Computed values

| formula | space group | case | theory | remark | volume [Å³ per atom] | experimental value |
|---|---|---|---|---|---|---|
| SrHg2Ga2 | P4/nmm | (110) plane strained biaxially by +2% | PET-OMat-S (machine-learned potential) | - | 25.5 | - |
| MnFeCoPd | I-4m2 | - | SevenNet-l3i5 (machine-learned potential) | not the ground state | 12.3 | - |
| GaAl3SbAs3 | P3m1 | - | PET-OMat-S (machine-learned potential) | - | 25.2 | - |
| CaSb2RuO6 | R3 | under uniaxial strain of -1.5% in the [0001] direction | SevenNet-0 (machine-learned potential) | - | 14.3 | - |
| Co4Cu3 | R-3m | - | EAM (force field) | - | 11.4 | - |
| Al2Sn2O7 | C2/c | - | SevenNet-l3i5 (machine-learned potential) | - | 13.4 | - |
| ScPd2Cd | Fm-3m | - | PET-MAD-S 1.6 (machine-learned potential) | - | 17.3 | - |
| Al2Ga2BP5 | R3m | R3m order with 14% unlike pairs | PET-OMAD-S (machine-learned potential) | - | 18.5 | - |
| Ag2TaPO6 | C2/m | - | PET-MAD-S 1.6 (machine-learned potential) | - | 13.3 | - |
| CsRbNa2Cd2O4 | C2 | (001) plane strained biaxially by +1.2% | DFT (r2SCAN) | - | 18.8 | - |
| C26H10F2N4S2 | P-1 | at 1 GPa | rVV10 | - | 10.4 | C26H10F2N4S2 (P-1) at ambient pressure: volume 11.63 Å³/atom (298 K, diffraction) |
| SrAu2GeO4 | I222 | - | hybrid DFT (HSE06) | - | 17.0 | - |
| PbBeZnSe3 | P3m1 | - | DFT (r2SCAN) | - | 24.9 | - |
| CsCuSe | Cmcm | - | DFT-PBEsol | - | 35.4 | - |
| ZrMn2P2 | I4/mmm | - | BLYP | - | 14.0 | - |
| bromoform (CHBr3) | P63 | at p = 8 GPa | DFT (LDA) | - | 16.2 | - |
| LuGe3 | Cmcm | - | DFT-PBEsol | - | 19.0 | - |
| HgInTeI | P3m1 | (0001) plane strained biaxially by -1.6% | rVV10 | - | 37.1 | - |
| Ir3Co | I4/mmm | - | DFT (r2SCAN) | doubtful | 13.6 | - |
| C4H6N4O3Se2 | P-1 | - | HSE06+D3 | - | 11.4 | - |
| Ti2Fe2Rh2GaAl | P-4m2 | - | BEEF-vdW | - | 13.4 | - |
| B2 ReAl | - | - | LAK | - | 14.3 | - |
| Sc4Sb2PSe | P4/mmm | - | DFT-PBEsol | - | 21.8 | - |
| Ti3Re8Al | P3m1 | -3% biaxial strain in the (0001) plane | DFT (r2SCAN) | - | 15.5 | - |